Simulation summary

rhombohedral Ag3BO3 [R-3c], (0001) facet by r2SCAN+rVV10 → surface energy 0.88 J/m2
orthorhombic MnGaO3F [Imma] by r2SCAN, with a whole hole → cross-section at the first peak of the O K edge with a whole hole 0.726 Mb, first peak of the O K edge with a whole hole 529.91 eV, first inflection of the O K edge with a whole hole 529.4 eV, tallest peak of the O K edge with a whole hole 542.6 eV
Ba3Si6O9N4 [P3] by DFT-r2SCAN → bulk modulus 93 GPa
monoclinic Cu2ZnSiSe2S2 [C2] by r2SCAN+rVV10 → density 4.79 g/cm³, energy above competing phases 10 meV/atom, cohesive energy 3.86 eV/atom
monoclinic Zr2Fe2Ni5 [C2/m], double counting: fixed, bands: r2scan, kelvin: 600 by r2SCAN+DMFT at 600 K with a fixed double counting, paramagnetic, with an assumed rate for phonons → resistivity at 600 K by DMFT 101 μΩ cm
triclinic Fe6Ti4O15 [P-1] by r2SCAN+U (remark: without LO-TO splitting) → top optical phonon 724 cm-1
rhombohedral Sr2Rh3Zn [R-3m], (11-23) facet by DFT-r2SCAN → surface energy 1.09 J/m2
La2InN [Cmcm] by DFT-HSE06 → net moment 0.00 μB/atom
hexagonal Fe3Ge by DFT-r2SCAN → energy of formation -0.04 eV/atom
SiTeS [C2/m] by r2SCAN+rVV10 → density 3.48 g/cm³, energy above competing phases 40 meV/atom, cohesive energy 3.84 eV/atom
orthorhombic Y2Te3 [Fddd] by r2SCAN, on the structure from HSE06, of the electrons alone, at long wavelengths → refractive index in r2SCAN 2.829, birefringence in r2SCAN 0.039
monoclinic LaCdGa [C2/m] by DFT-r2SCAN → bulk modulus 59 GPa
AlB2-type YB2 by DFT-r2SCAN → energy of formation -0.64 eV/atom
monoclinic VSbO5 [C2/c] by r2SCAN+U → share of the heat-carrying phonons' scattering that is by four-phonon collisions at 300 K by the Boltzmann equation in r2SCAN+U 29.0 %
BiCu3Se4 [I-42m] by DFT-HSE06 → density 6.30 g/cm³, energy above competing phases 41 meV/atom
tetragonal Zn2AsI [I-42d], temperature: 300 by Boltzmann equation in PBEsol → mean lattice thermal conductivity at 300 K by the Boltzmann equation in PBEsol 1.42 W/(m K), lattice thermal conductivity in its worst direction at 300 K by the Boltzmann equation in PBEsol 1.37 W/(m K), ratio of the best direction's lattice thermal conductivity to the worst's at 300 K by the Boltzmann equation in PBEsol 1.11, mean width of the phonons, as a share of their frequency, at 300 K by the Boltzmann equation in PBEsol 4.60 %, share of the lattice thermal conductivity that is tunnelling between modes at 300 K by the Boltzmann equation in PBEsol 10.54 %
SnSe2 [Fd-3m] by DFT-r2SCAN → shear modulus 24 GPa, Young's modulus 59 GPa
monoclinic Ca6AlCr3Si6O24 [C2/c] by r2SCAN+U → volume 10.7 Å³/atom
BiGa2Se4 [P4/nnc] by r2SCAN+rVV10 → lattice thermal conductivity along a at 300 K by the Boltzmann equation in r2SCAN 2.23 W/(m K), lattice thermal conductivity along b at 300 K by the Boltzmann equation in r2SCAN 2.23 W/(m K), lattice thermal conductivity along c at 300 K by the Boltzmann equation in r2SCAN 4.73 W/(m K), free path beyond which half of the heat is carried at 300 K by the Boltzmann equation in r2SCAN 57.0 nm, mean lattice thermal conductivity with one isotope of each element at 300 K by the Boltzmann equation in r2SCAN 3.16 W/(m K), share of the heat-carrying phonons' scattering that is by four-phonon collisions at 300 K by the Boltzmann equation in r2SCAN 6.7 %
tetragonal Ti2Bi [I4/mmm] by DFT-PBEsol → bulk modulus 92 GPa
rhombohedral Li7Cu2N3 [R-3m] by r2SCAN+rVV10 → energy of formation -0.41 eV/atom
monoclinic AgCdAlTe3 [Cm] by HSEsol → energy of formation -0.47 eV/atom
triclinic CuS2Br6 [P-1], (-111) facet by r2SCAN+rVV10 → work function 5.58 eV
orthorhombic ScNbO4 [Cmmm] by DFT-r2SCAN → calculated band gap 2.58 eV; vs observed: ScNbO4 (monoclinic wolframite-type, P2/c): band gap 4.8 eV (powder, UV-vis diffuse reflectance)